First-principles data

r2SCAN+U run on strontium manganese niobium oxide Sr2MnNbO6 [I4/m, No. 87] (remark: has imaginary modes; without LO-TO splitting) finished: highest Γ-point phonon frequency = 823 cm-1
r²SCAN run on 6H-carborundum (remark: without LO-TO splitting) finished: highest Γ-point phonon frequency = 955 cm-1 [observed: SiC (3-layer polytype, F-43m): highest zone-centre phonon 795 cm⁻¹ (Raman)]
r²SCAN run on GdLu3S6 [P21/m] (remark: without LO-TO splitting) finished: highest Γ-point phonon frequency = 354 cm-1
r²SCAN run on calcium pyrovanadate (Ca2V2O7) [C2/m, No. 12] (remark: without LO-TO splitting) finished: highest Γ-point phonon frequency = 935 cm-1
r²SCAN run on scandium nitride Sc8N5 [R-3m, No. 166] (remark: without LO-TO splitting) finished: highest Γ-point phonon frequency = 579 cm-1
r²SCAN run on CuAu-ordered Ga2AsP [P-4m2] (remark: without LO-TO splitting) finished: highest Γ-point phonon frequency = 350 cm-1
r²SCAN run on Sb3O4Cl [P2/c] (remark: without LO-TO splitting) finished: highest Γ-point phonon frequency = 754 cm-1
r²SCAN run on L12 ScAl3 [Pm-3m] (remark: without LO-TO splitting) finished: highest Γ-point phonon frequency = 346 cm-1
r²SCAN run on Ga7BN8 [Cm] (remark: without LO-TO splitting) finished: highest Γ-point phonon frequency = 770 cm-1
r²SCAN run on lanthanum oxide LaO2 [P-1, No. 2] (remark: without LO-TO splitting) finished: highest Γ-point phonon frequency = 1170 cm-1
r²SCAN run on barium ruthenium oxide Ba3RuO6 [P2_1/c, No. 14] (remark: has imaginary modes; without LO-TO splitting) finished: highest Γ-point phonon frequency = 703 cm-1
r²SCAN run on sodium platinum selenide NaPt2Se3 [P6_3mc, No. 186] (remark: without LO-TO splitting) finished: highest Γ-point phonon frequency = 227 cm-1